Computed values

Formula  Symmetry  System  measured  Method  Remark  Result
CaGeP2O8  No. 15  neutral phosphorus interstitial, 48-atom supercell  -  DFT-LDA  doubtful: the run may have ended in a false, metastable or unconverged electronic or spin state  calculated widest gap near the Fermi level 1.753 eV; calculated gap between filled and empty levels 0.000 eV
InGa5P3As3  No. 156  neutral gallium vacancy (site 5 of 5), 36-atom supercell  -  r2SCAN meta-GGA  doubtful  calculated widest gap near the Fermi level 0.467 eV
Cd7HgS7Se  No. 160  neutral copper interstitial, 48-atom supercell  -  HSE06 hybrid DFT  -  calculated widest gap near the Fermi level 1.034 eV; calculated gap between filled and empty levels 0.000 eV
chalcopyrite zinc tin phosphide  -  -  band gap 1.66 eV (298 K, direct)  DSH  -  calculated widest gap near the Fermi level 1.786 eV; calculated gap between filled and empty levels 1.786 eV
Ga8P5As3  No. 156  germanium atom occupying a gallium lattice site (site 2 of 8), 1 in every 24 substituted  -  r²SCAN+D3(BJ)  -  calculated widest gap near the Fermi level 0.786 eV; calculated gap between filled and empty levels 0.000 eV
Cd3Hg2Se5  No. 8  phosphorus atom occupying a selenium lattice site (site 3 of 5), 1 in every 15 substituted  -  r2SCAN meta-GGA  -  calculated widest gap near the Fermi level 0.350 eV; calculated gap between filled and empty levels 0.000 eV
CuZnF5  No. 15  oxygen atom occupying a fluorine lattice site (site 1 of 3), 1 in every 20 substituted  -  B3LYP  not the ground state; doubtful: the result may have an error that comes from the set-up or the analysis  calculated widest gap near the Fermi level 2.278 eV
Ge8S3Se5  No. 1  neutral germanium interstitial, 32-atom supercell  -  B1WC  doubtful  calculated widest gap near the Fermi level 0.556 eV; calculated gap between filled and empty levels 0.556 eV
ZnO  I4cm  Ni substituting for Zn, 1 in 16  undoped ZnO (P63mc): band gap 3.2 eV (300 K)  DD-r²SCANH  -  calculated widest gap near the Fermi level 3.422 eV; calculated gap between filled and empty levels 3.422 eV; net spin moment of the cell 2 μB; largest spin moment on one atom 1.744 μB
KMgCuS2  No. 2  -  -  M06-HF  -  calculated widest gap near the Fermi level 8.622 eV; calculated gap between filled and empty levels 8.622 eV
Cd3HgSe2Te2  No. 6  neutral tellurium vacancy (next to 3 Cd and 1 Hg), 32-atom supercell  -  PBEsol0  -  calculated widest gap near the Fermi level 1.969 eV; calculated gap between filled and empty levels 1.969 eV
Ga8Se3S5  No. 1  -  -  PBEsol+D3(BJ)  -  calculated widest gap near the Fermi level 1.268 eV; calculated gap between filled and empty levels 1.268 eV
alpha-SrSiO3  C2/c  Ca substituting for Sr (site 2 of 2), 1 in 6  -  r²SCAN+D3(BJ)-ATM  -  calculated widest gap near the Fermi level 5.327 eV; calculated gap between filled and empty levels 5.327 eV
ScIn2AlN4  No. 38  magnesium atom occupying a scandium lattice site, 1 in every 4 substituted  -  DFT (PBEsol)  -  calculated widest gap near the Fermi level 1.202 eV; calculated gap between filled and empty levels 0.000 eV
BiSb5Se6Te3  P1  -  -  PBEsol0  -  calculated widest gap near the Fermi level 1.322 eV; calculated gap between filled and empty levels 1.322 eV
alpha-zinc orthovanadate  -  -  band gap 2.96 eV (powder, UV-vis absorption edge with integrating sphere)  DFT-LDA  -  calculated widest gap near the Fermi level 2.803 eV; calculated gap between filled and empty levels 2.803 eV